First-principles data

Compound  Space group  System  Method  Remark  V/N [Å³ per atom]  experimental value
Al2AsSb  P3m1, no. 156  +1.5% [1-100] uniaxial strain  PET-OMat-S (machine-learned potential)  -  27.0  -
paraelectric hexagonal yttrium manganite  -  -  DFT (PBEsol)  -  12.3  YMnO3 (P63cm): volume 12.52 Å³/atom (200 K, diffraction)
Cs2BaSnI6  P4/m  +1% biaxial strain in the (001) plane  PET-MAD-S 1.6 (machine-learned potential)  -  52.6  -
SiO2  C2  -0.75% biaxial strain in the (001) plane  BKS (force field)  -  17.5  unstrained SiO2 (P3121): volume 12.58 Å³/atom (diffraction)
GeSiO4  I4_1md, no. 109  -  rigid-ion Morse (force field)  -  8.9  -
β-sodium disulfide  -  -  PET-MAD-S 1.6 (machine-learned potential)  -  21.9  NaS (R-3m): volume 26.23 Å³/atom (diffraction)
MgNiH2  P4/mmm  -  DFT (PBE)  -  8.8  -
Ga5Al3N8  Cm, no. 8  -1% [001] uniaxial strain  PET-OMat-S (machine-learned potential)  -  11.3  -
tin(II) bromide  P4_2/mnm, no. 136  -  PET-OMAD-S (machine-learned potential)  -  35.4  -
Sm2Hf2O7 pyrochlore  -  -  DFT (PBE)  -  13.7  -
LiAuReCl6  R3  -  rev-vdW-DF2  -  22.4  -
Hf5S6Se4  Cm  -3% biaxial strain in the (001) plane  SevenNet-0+D3(BJ) (machine-learned potential)  -  21.6  -
Li13Sn5  P-3m1, no. 164  pressurized to 9 GPa  WC  -  14.7  Li13Sn5 (P-3m1) at ambient pressure: volume 18.20 Å³/atom (diffraction)
Fe2Ga3Al3  P2/m  +0.5% biaxial strain in the (001) plane  PET-OMat-S (machine-learned potential)  -  16.0  -
ScZnTlC2  P-4m2, no. 115  pressurized to 5 GPa  DFT (PBE)  -  16.0  -
VSSe  P3m1, no. 156  -  PBE+D3(BJ)  -  17.4  -
Cs2Au2Br3Cl3  Fmm2, no. 42  (100) in-plane biaxial strain of -3.6%  DFT (PBE)  -  33.5  -
Pd2NiPtGe4  Pm, no. 6  -  SevenNet-0 (machine-learned potential)  -  15.9  -
AlB5N6  P-62m, no. 189  (0001) in-plane biaxial strain of +4.5%  PET-OMAD-S+D3(BJ) (machine-learned potential)  -  10.0  -
PbCd3Se2Te2  Pm, no. 6  -  SevenNet-l3i5 (machine-learned potential)  -  35.6  -
Ga4SbAs2P  P-42m  -  GFN1-xTB (tight binding)  -  24.8  -
MoSeO4  Cmmm  -  PET-OMat-S (machine-learned potential)  not the ground state  12.0  -
Sr2TiNbO6  P4/mmm, no. 123  (001) in-plane biaxial strain of -2%  DFT (PBE)  -  12.5  -
Cd5ZnP2BiAs  Amm2, no. 38  -  DFT (PBE)  -  26.9  -